We ran r2SCAN meta-GGA on Al₃Si₉O₃N₁₃ (space group P6₃/m, no. 176) and found that its density is 3.14 g/cm³, its energy above competing phases is 28 meV/atom and its cohesive energy is 6.05 eV/atom. We ran r2SCAN meta-GGA on CaPbZr₂O₆ (space group Pmc2₁, no. 26) (temperature: 300) and found that its lattice thermal conductivity along c at 300 K by the Boltzmann equation in r2SCAN is 1.52 W/(m K). We ran HSE06 hybrid DFT on MoO₃ (molybdenum trioxide) (space group P31c, no. 159) and found that its volume is 13 Å³/atom. Measurements on MoO3 (Pnma) find a volume of 12.68 Å³/atom (293 K, diffraction). When B2 silver fluoride is calculated with HSE06 hybrid DFT, the theoretical band gap is 1.3 eV. As measured, AgF (phase not stated) has a band gap of 2.8 eV (single crystal, indirect). We ran r2SCAN+U on PtTiO4 (space group I41md) and found that its formation energy is -2.0 eV/atom. When CuCdAlTe₃ (space group Cm, no. 8) is calculated with AMSET without the carriers' screening of phonons (r2SCAN's bands fitted to HSE06's, with spin-orbit coupling), the mobility of holes at 600 K by AMSET is 44 cm²/(V s), the peak power factor with holes at 600 K by AMSET is 15.0 μW/(cm K²), the Seebeck coefficient with 10¹⁹ holes per cm³ at 600 K by AMSET is 335 μV/K, the peak figure of merit with holes at 600 K for an assumed lattice is 0.47, the mobility of holes at 600 K by AMSET along the second-best axis is 32 cm²/(V s) and the rate at which polar phonons scatter holes in the pure crystal at 600 K is 81.2 per ps. When WSi₂ (tungsten disilicide) (space group Cccm, no. 66) is calculated with r2SCAN meta-GGA, the volume is 13 Å³/atom. Experimentally, WSi2 (I4/mmm) has a volume of 13.48 Å³/atom (diffraction). We ran r2SCAN+rVV10 on KLiNb₂Se₄ (space group P3̄m1, no. 164) and found that its shear modulus is 48 GPa and its Young's modulus is 116 GPa. When La₂W₂O₉ (space group I2₁3, no. 199) is calculated with r2SCAN meta-GGA, the volume is 13 Å³/atom. Experimentally, La2W2O9 (P-1) has a volume of 13.37 Å³/atom (293 K, diffraction). We ran r2SCAN+rVV10 on Zr₄Al₅C₇ (space group P6₃/mmc, no. 194) and found that its least plasma energy over polarisations is 0.60 eV, its ratio of the second-greatest to the greatest of the three principal plasma energies is 1, its share of sunlight that a flat surface absorbs is 57 %, its transmittance of daylight through a film 10 nm thick is 41 %, its plasmonic quality −ε1/ε2 at 633 nm is 0.00 and its reflectance at 633 nm is 32 %. When Mo₂O₃ (molybdenum(III) oxide) (space group R3̄c, no. 167) (temperature: 300) is calculated with Boltzmann equation in r2SCAN+U (remark: without scattering by spins), the mean lattice thermal conductivity at 300 K by the Boltzmann equation in r2SCAN+U is 29.98 W/(m K), the lattice thermal conductivity in r2SCAN+U at 300 K in the worst direction is 24.4 W/(m K) and the ratio of the best direction's lattice thermal conductivity to the worst's at 300 K by the Boltzmann equation in r2SCAN+U is 1.68. When Ti(SeO3)2 (space group P21/c) is calculated with r2SCAN+rVV10, the net magnetic moment is 0.0 μB/atom. When MgZnGeO₄ (space group P4₁22, no. 91) is calculated with HSE06 hybrid DFT, the theoretical band gap is 4.7 eV. When In₃AsSe₃ (space group Cm, no. 8) is calculated with r2SCAN+rVV10, the volume is 29 Å³/atom. When Cd₄Te₃S (space group Pmm2, no. 25) is calculated with HSE06 hybrid DFT, the theoretical least direct gap is 1.35 eV. When Au8Si3 (space group Ibam) is calculated with r2SCAN meta-GGA, the density is 14.04 g/cm³, the energy above competing phases is 175 meV/atom, the cohesive energy is 3.60 eV/atom and the states at Fermi level is 0.33 per eV per atom.